Computed values

Formula & Symmetry & Case & Theory & Result & experiment \\
\hline
CsClF6 & R-3 & -1.6% biaxial strain in the (0001) plane & HSE06 & computed direct band gap 4.579 eV & - \\
RbGaPH & P63mc & - & HSE06 & computed direct band gap 2.653 eV & - \\
zinc-blende GaN & - & biaxially strained by -1.2% in the (110) plane & AM05 & computed direct band gap 1.857 eV & unstrained GaN (zincblende, F-43m): band gap 3.3 eV (low temperature) \\
indium gallium aluminum arsenide (InGa$_{3}$Al$_{2}$As$_{6}$) & Cm & - & HISS+SOC & computed direct band gap 1.721 eV & - \\
indium gallium aluminum phosphide (InGa$_{5}$AlP$_{7}$) & R3m & keeping the InGa$_{5}$AlAs$_{7}$ lattice & r²SCAN0+SOC & computed direct band gap 2.466 eV & - \\
SnSi3 & Cm & - & mBJ & computed direct band gap 1.089 eV & - \\
tin mercury selenide (SnHg$_{4}$Se$_{5}$) & I$\bar{4}$ & - & HSE06 & computed direct band gap 1.373 eV & - \\
strontium silver magnesium phosphide (Sr$_{3}$Ag$_{2}$Mg$_{2}$P$_{4}$) & P$\bar{3}$m1 & - & HSE06 & computed direct band gap 1.286 eV & - \\
Sr$_{4}$GeS$_{5}$ & I4 & under an applied pressure of 1 GPa & PBEsol+SOC & computed direct band gap 2.566 eV & - \\
mercury silver iodide (HgAg$_{2}$I$_{4}$) & I$\bar{4}$2m & - & HSE06 & computed direct band gap 2.341 eV & HgAg2I4 (I-4): band gap 2.45 eV (nanostructure, diffuse reflectance) \\
calcium aluminum oxide (CaAl$_{2}$O$_{4}$) & P6$_{3}$22 & - & PBEsol & computed direct band gap 3.471 eV & - \\
cadmium zinc oxide (CdZn$_{2}$O$_{3}$) & P31m & - & r²SCAN+D4 & computed direct band gap 0.640 eV & - \\
Ca4N2ClI & P-6m2 & -3% uniaxial strain along [11-20], other dimensions held & HSE06 & computed direct band gap 3.423 eV; strain energy E$_{s}$ 7.926 meV atom⁻¹; uniaxial stress (tension positive) -4.187 GPa & - \\
ruthenium bismuth selenide (RuBiSe) & P2$_{1}$/c & - & HSE06 & computed direct band gap 1.024 eV & - \\
KAlSbH & R3m & biaxially strained by -1% in the (0001) plane & r²SCAN+SOC & computed direct band gap 2.330 eV & - \\
calcium tin selenide (CaSn$_{2}$Se$_{3}$) & P$\bar{3}$m1 & - & SCAN+rVV10 & computed direct band gap 0.490 eV & - \\